Computed values

## rock-salt CdS [Fm-3m]
HSE06 results
calculated min. direct gap: 2.77 eV
experimental value: CdS (P63mc): band gap = 2.58 eV (at 1.3 K)